| Crystal | Symmetry | System | Theory | Remark | Electron affinity [eV] | experiment |
|---|---|---|---|---|---|---|
| cotunnite strontium fluoride | - | (001) surface, film 11.1 angstroms in thickness | PBE0@PBE | - | 0.62 | - |
| cubic AgLiTe | F-43m | (110) surface, film 4.6 angstroms in thickness | HSE06@PBE | - | 2.61 | - |
| orthorhombic SnGeSeTe | Pmc2<sub>1</sub> | atomically thin sheet, 1-layer | PBEsol | doubtful | 3.53 | - |
| orthorhombic CdMg<sub>2</sub>O<sub>3</sub> | Immm | (010) surface, film 6.7 angstroms in thickness | rVV10 | - | 3.42 | - |
| alpha-PbO2-type GeO2 | Pbcn | (001) surface, 4.8 Å film | PBE | - | 5.00 | - |
| 3R-WS2 | R3m | sheet, 1 layer | PBE+D3(BJ) | - | 3.73 | - |
| tetradymite-type Bi<sub>2</sub>Se<sub>2</sub>Te | - | atomically thin sheet, 3 layers thick | PBE | - | 4.81 | - |
| 15R-zinc sulphide | - | (11-20) surface, film 5.7 angstroms in thickness | PBEsol | - | 3.46 | ZnS (cubic, F-43m): electron affinity 3.9 eV (298 K) |
| In5P3As2 | R3m | (11-20) surface, 4.2 Å film | PBEsol | - | 3.65 | - |
| PtS2 | P-3m1 | sheet, 4 layers | HSE06 | - | 4.81 | - |
| sphalerite-type cadmium telluride | - | (110) surface, film 4.6 angstroms in thickness | r2SCAN | - | 3.15 | CdTe (F-43m): electron affinity 4.28 eV |
| rutile SnO2 | P42/mnm | (001) surface, 9.7 Å film | optB86b-vdW | - | 6.24 | SnO2 (P42/mnm): electron affinity 4.8 eV |
| monoclinic GeSiO<sub>4</sub> | P2<sub>1</sub>/c | (010) surface, film 4.4 angstroms in thickness | PBEsol | - | 5.64 | - |
| rhombohedral GeSb<sub>2</sub>SeTe<sub>3</sub> | R3m | atomically thin sheet, 1-layer | rev-vdW-DF2 | doubtful | 5.04 | - |
| tetragonal Cd<sub>5</sub>S<sub>3</sub>Te<sub>2</sub> | I-4m2 | (100) surface, film 8.8 angstroms in thickness | PBE | - | 4.22 | - |
| monoclinic CdGeI<sub>4</sub> | Pm | atomically thin sheet, 3 layers thick | LDA | - | 3.89 | - |